Calculated properties

Within PET-OMAD-S (machine-learned potential), Hf2CuZnSi4 (P-4m2) (remark: without LO-TO splitting) is found to have a top optical phonon of 366 cm⁻¹. Within PBE+U, Co1 Li1 O4 Sn1 (Imma) is found to have a largest spin moment on one atom of 0.000 μB. Within DFT (r2SCAN), Fe1 In3 O6 (Pc) is found to have a largest spin moment on one atom of 4.120 μB. Within DFT (PBEsol), KSnF3 (Pm-3m) is found to have an elastic constant C44 of 6.33 GPa, a Poisson's ratio (Hill average) of 0.363, a longitudinal speed of sound in a polycrystal of 4.295 km/s, a transverse speed of sound in a polycrystal of 1.991 km/s and an elastic Debye temperature of 245.5 K. Nb1 O8 Si2 Y1 (I-4m2) was studied in TASK, where its hole mass (harmonic mean over directions) equals 1.987 m_e. Co1 Pt2 Si6 (I4/mmm) was studied in PW91, where its density of states within about 0.2 eV of the Fermi level equals 0.173 states/eV per atom. Within PW91, Ge2 S1 Sc2 Te4 (Cm) (remark: doubtful) is found to have a mean electron mass of 0.60 electron masses. Co1 K1 O4 (I4_1/a) was studied in DFT (PBE), where its volume equals 16.9 Å³ per atom. Within r2SCAN+D4, trigonal Se (+1.6% biaxial strain parallel to (10-10)) is found to have a calculated smallest direct gap of 1.103 eV. Experiment gives unstrained Se (P3221) a smallest direct gap of 1.95 eV (at an unstated temperature). Hf1 O4 Ti1 (R-3m) was studied in DFT (PBE), where its density equals 7.844 g/cm³, its mean distance to the nearest neighbour equals 2.114 Å, its lattice constant a equals 3.538 Å, its lattice constant c equals 17.01 Å and its mean distance from the Ti site to its 8 nearest neighbours equals 2.123 Å. As measured, Hf1 O4 Ti1 (Pbcn) has a density of 7.21 g/cm³. In1 N2 Sc1 (Cmmm) was studied in DFT (r2SCAN), where its energy of formation equals -1.03 eV per atom. An ultrathin sheet of Se2 Ti1 (both in-plane lattice constants changed by +3%) was studied in vdW-DF-cx, where its density of states within about 0.2 eV of the Fermi level equals 0.172 states/eV per atom, its energy relative to the unstrained cell equals 16.16 meV/atom and its mean in-plane stress, positive in tension equals 2.284 N/m.